Calculated properties

tetragonal AuCaZn$_3$ (I4mm) / DFT-r2SCAN / calculated VBM–CBM gap: 0.0 eV
tetragonal MoNb$_4$ (I4/m), (110) surface plane, slab thickness = 10.3 Å / DFT-r2SCAN / average nearest-neighbor distance ⟨d$_{NN}$⟩: 2.711 Å / film thickness (nucleus to nucleus): 8.844 Å / min. internuclear distance: 2.585 Å
rhombohedral BiLuO$_2$ (R$\bar{3}$m) / MACE-MPA-0 (machine-learned potential) / lowest optical phonon frequency at Γ (imaginary shown as negative): 51.81 cm-1
triclinic AuNaPbTe$_2$ (P$\bar{1}$) / DD-PBE0 / calculated widest band gap in the vicinity of the Fermi level: 1.451 eV / calculated E$_{LUMO}$ − E$_{HOMO}$: 1.451 eV
trigonal C$_2$N$_3$Nb$_3$Ta$_2$ (P3m1), neutral N-site vacancy (site 2 of 3), 40-site supercell, all Δμ = 0 relative to the elemental phases / r²SCAN+SOC / defect formation enthalpy ΔH$_f$: 4.0 eV
monoclinic Cd$_4$S$_3$Se$_2$Zn (Cm), (010) surface plane, slab thickness = 8.2 Å / DFT-HSE06 / valence band maximum below the vacuum level: 6.5 eV
Co9Se8 (I4/mmm), neutral Se vacancy (5-fold site), 34-atom cell / rev-vdW-DF2 / DOS within ~0.4 eV of E$_F$: 0.767 states/eV per atom / near-E$_F$ spin polarization: -15.87 % / total spin magnetic moment of the cell: 4.243 μB / maximum local spin moment: 1.041 μB
rhombohedral As$_2$HfMg (R$\bar{3}$m), (11$\bar{2}$0) surface plane, slab thickness = 5.7 Å / DFT-HSE06 / calculated VBM–CBM gap: 0.0 eV
monoclinic BaGa$_2$GeIn (C2) / DFT-HSE06 / DOS within ~0.2 eV of E$_F$: 0.214 states/eV per atom
V2Sn2S5Se3 (Cm), sheet, 1 layer / rVV10 / DOS within ~0.2 eV of E$_F$: 0.451 states/eV per atom / near-E$_F$ spin polarization: 54.09 % / maximum local spin moment: 1.127 μB
orthorhombic Cd$_8$SeTe$_7$ (Fmm2), neutral Cd-site vacancy (site 1 of 4), 32 atoms per supercell / DFT-r2SCAN / mean outward displacement of first-shell atoms from the defect site: -0.203 Å / maximum host-atom displacement Δr$_{max}$: 0.250 Å
CoNi6Cu (P4/mmm) / DFT-PBEsol / DOS within ~0.4 eV of E$_F$: 1.256 states/eV per atom / near-E$_F$ spin polarization: -62.24 % / maximum local spin moment: 1.773 μB
tetragonal PtS (P4$_2$/m), S-site C, 1/16 substitution / DFT-HSE06 / a-axis length: 6.387 Å / unit cell dimension c: 6.601 Å / ⟨d$_{NN}$⟩ (dopant site, 4-fold coordination): 2.189 Å / lattice volume change on a per-atom basis: -1.352 %
La9ScSn2 (P4/mmm), neutral Sn vacancy, 24-atom cell / DFT (LDA) / DOS within ~0.4 eV of E$_F$: 1.367 states/eV per atom
L12 TiPd3 (Pm-3m) / revTPSS (remark: doubtful: the average over energy may be far from the value at the Fermi level itself, and can even change the other way) / DOS within ~0.4 eV of E$_F$: 0.833 states/eV per atom
monoclinic Cd$_6$HgMgTe$_8$ (Pm), Te-site Br (site 7 of 8), 1/16 substitution / DFT-HSE06 / calculated widest band gap in the vicinity of the Fermi level: 1.106 eV / calculated E$_{LUMO}$ − E$_{HOMO}$: 0.000 eV
ilmenite-type LiNbO$_3$, Nb-site Ir, 1/8 substitution / DFT-PBEsol / calculated widest band gap in the vicinity of the Fermi level: 1.784 eV / calculated E$_{LUMO}$ − E$_{HOMO}$: 0.020 eV; vs experimental value: LiNbO3 (R3c): optical gap = 3.9 eV (single crystal, 298 K, approximate, absorption edge near 320 nm, undoped, unreduced)
body-centered tetragonal Sn (I4/mmm), (101) surface plane, slab thickness = 12.8 Å / WC / work function Φ: 4.1 eV; vs experimental value: Sn (phase not stated): work function = 4.42 eV (polycrystal, not well substantiated, contact potential difference)
rhombohedral B$_2$HgO$_6$Sn (R$\bar{3}$), neutral B-site vacancy, 40 atoms per supercell / evGW0@r²SCAN (remark: doubtful) / calculated widest band gap in the vicinity of the Fermi level: 2.280 eV
tetragonal CuMg$_4$Pt$_5$ (P4/mmm), neutral Mg-site vacancy (site 1 of 2), 40-site supercell, all Δμ = 0 relative to the elemental phases / DFT-r2SCAN / defect formation enthalpy ΔH$_f$: 2.8 eV
tetragonal AlCu$_7$Y$_2$ (P$\bar{4}$m2), Cu-site Fe (site 2 of 5), 1/28 substitution / DFT-PBEsol / energy of substitution: 0.7 eV
orthorhombic CoSnTi (Pnma), Sn-site Pb, 1/8 substitution / r²SCAN+rVV10 (remark: doubtful: it includes the strain energy of another functional's geometry) / energy of substitution: 0.8 eV
Ag2Al2SeS3 (C2) / DFT-HSE06 / bulk modulus B$_0$: 64 GPa
trigonal F$_9$MnTi$_2$ (P$\bar{3}$m1), F-site O (next to 1 Mn and 1 Ti), 1/27 substitution / DFT-r2SCAN / total spin magnetic moment of the cell: 17 μB / maximum local spin moment: 4.373 μB
rhombohedral Ba$_6$Ni$_5$O$_{15}$ (R32), Ni-site Au (site 2 of 3), 1/5 substitution / AM05 / total spin magnetic moment of the cell: 3.052 μB / maximum local spin moment: 1.474 μB
monoclinic HgI$_4$SnTl$_2$ (C2/m) / DFT-r2SCAN / a-axis length: 14.56 Å / length of lattice vector b: 4.711 Å / unit cell dimension c: 10.05 Å
rhombohedral CSi$_3$ (R3) / DFT-HSE06 / calculated widest band gap in the vicinity of the Fermi level: 1.200 eV / calculated E$_{LUMO}$ − E$_{HOMO}$: 1.200 eV
orthorhombic AuSe$_3$ThTl (Cmcm) / DFT-PBEsol / median photon energy of the optical transitions: 3.768 eV
triclinic AuGaTe$_3$ (P$\bar{1}$), (110) surface plane, slab thickness = 13.3 Å / mTASK / valence band maximum below the vacuum level: 5.1 eV
tetragonal Al$_3$Ga$_2$N$_5$ (I4/mmm), Al-site In (site 1 of 2), 1/15 substitution / DFT (LDA) / calculated widest band gap in the vicinity of the Fermi level: 1.698 eV / calculated E$_{LUMO}$ − E$_{HOMO}$: 1.698 eV; vs experimental value: Al3Ga2N5 (alloy, P63mc): band gap = 5.0 eV (film, 10 K, band-edge photoluminescence peak)
hexagonal CaCu$_2$Zn$_3$ (P6/mmm), Ca-site Na, 1/6 substitution / DFT-HSE06 / DOS within ~0.4 eV of E$_F$: 0.363 states/eV per atom
In2AlSb3 (Imm2) / HSE06@PBE / calculated smallest direct gap: 0.776 eV